Computed values

According to DFT-HSE06, HFeO2 (space group Pmn21) has a highest spin magnetic moment among all atomic sites of 0.896 μB. As measured, HFeO2 (Pnma) has an ordered moment of 3.8 μB (powder, for Fe, quoted from Bocquet and Kennedy).
At the HSE06@PBE level, the (1 0 0) facet of CdZn2S2Se (space group Imm2) (4.0 Å thick) shows an ionisation energy of 6.6 eV.
According to HSE06@PBE, a 2D form of ordered Sn0.5Ge0.5S (space group P21/m) (1L) has a calculated Eg of 1.5 eV.
At the DFT (LDA) level, Sn3GeSi2N8 (space group Pm) shows a calculated widest DOS gap near the Fermi level EF of 1.431 eV and a calculated HOMO-LUMO energy gap ΔEHL of 1.431 eV.
According to DFT-r2SCAN, the (110) surface of zircon-type LuVO4 (space group I41/amd) (9.9 Å film) has an electron affinity of 5.0 eV.
According to PET-OMat-S (machine-learned potential), a 2D form of ordered Mo0.25W0.75S2 (remark: doubtful: the cell and its end members may not have kept one structure) has a mixing energy relative to isostructural WS2 and MoS2 sheets of -0.508 meV per atom.
At the DFT-r2SCAN level, a (100) thin film of ordered Hf0.5Zr0.5Si (thickness ≈ 11 Å, indices referred to the ordered cell, Ti substituted for the outermost Zr) shows a N(E) within ~0.2 eV of EF of 0.506 states/eV per atom.
According to DFT-PBE, Mo3CrN4 (space group P-6m2) (remark: doubtful) has a cell volume per atom of 10 Å³/atom.
According to DFT-r2SCAN, a (0001) thin film of silica (approximately 7 Å thick) has a calculated Eg of 4.1 eV.
At the DFT-PBE level, N substituting for O (site 1 of 8) in MoCr3O8 (space group Pm) (6.25% N) (remark: doubtful: the cells may differ in a second way, such as a distortion that only some of them made, so their differences needn't come from the stated change) shows a unit-cell edge length a of 4.879 Å, a b of 2.905 Å, a cell parameter along the c axis of 9.413 Å, an average nearest-neighbor distance at the 3-coordinate dopant site of 1.858 Å and a lattice volume change on a per-atom basis of -0.579 %.
According to DFT-PBEsol, Li3NbTeS3 (space group R3m) has a ΔEf of -1.0 eV/atom.
According to DFT-PBEsol, a neutral lattice vacancy in rhombohedral antimony (cell size N_atoms = 32) has a N(E) within ~0.4 eV of EF of 0.364 states/eV per atom.
According to DFT (LDA), a 2D form of orthorhombic germanium selenide (3-layer) has an electron affinity of 3.9 eV. In experiments on GeSe (Pnma), the electron affinity is 4.27 eV (ionisation energy less the band gap).
According to DFT-PBE, silicon carbide (space group Cm) has a calculated Eg of 0.0 eV. Experiment gives SiC (hexagonal, P63mc) a band gap of 3.26 eV.
At the DFT-PBE level, the (110) surface of NaBi (space group P4/mmm) (14.4 Å film) shows a calculated Eg of 0.0 eV. As measured, bulk NaBi (L1_0, P4/mmm) has a band gap of 0 eV (a metal, no gap).
According to DFT-PBEsol, EuPtAlGa2 (space group C2) has a magnetization M of 1.4 μB per atom.
According to rev-vdW-DF2, Li2AlGaC2 (space group P-4m2) has a ΔE_mix vs. F-43m LiGaC and F-43m LiAlC of -0.774 meV per atom.
At the DFT-r2SCAN level, VSn2 (space group Fddd) shows a calculated Eg of 0.0 eV.
According to DFT-PBE, a lead-for-aluminum substitution in CuAlAsBr (space group I212121) (12.5% Pb-doped, at a (001) biaxial strain of -1.6% (ordered structure's axes)) has an average nearest-neighbor distance at the 4-coordinate dopant site of 3.039 Å and a lattice volume change on a per-atom basis of 7.626 %.
According to DFT-PBEsol, a neutral P vacancy (next to 4 Ga) in Ga5AlP2As4 (space group R3) (24-atom cell) has a calculated HOMO-LUMO energy gap ΔEHL of 0.000 eV.
At the DFT (LDA) level, a neutral oxygen interstitial in MgZn2O3 (space group P21) (24-atom supercell, elemental reference states) shows a ΔEf of 1.2 eV.
At the DFT-r2SCAN level, the (010) surface of Ta2AsP (space group Imm2) (3.4 Å film) shows an electron affinity of 4.8 eV.
At the DFT-PBEsol level, TaGaAs (space group C2) shows a ΔEf of -0.3 eV/atom.
At the DFT (LDA) level, the (0 0 1) facet of α-trititanium pentoxide (9.7 Å thick) shows an average nearest-neighbor distance of 1.873 Å, a slab thickness between the outermost nuclei of 8.493 Å and a minimum nearest-neighbour distance of 1.755 Å.